{"compound": "HgIn4As4Te", "space_group": "R3m", "method": "r2SCAN", "ΔEf [eV per atom]": -0.34}
{"compound": "Co10 Mo1 Nb1", "space_group": "#148", "method": "SevenNet-l3i5 (machine-learned potential)", "ΔEf [eV per atom]": -0.02}
{"compound": "Cu3 Sb1 Se4", "space_group": "#121", "method": "PET-OMat-S (machine-learned potential)", "ΔEf [eV per atom]": -0.18, "observed": "formation enthalpy = -178 kJ/mol (at 298 K, by electromotive force measurements)"}
{"compound": "Co1 Ge1 Ti1", "space_group": "#62", "method": "SevenNet-l3i5 (machine-learned potential)", "ΔEf [eV per atom]": -0.68}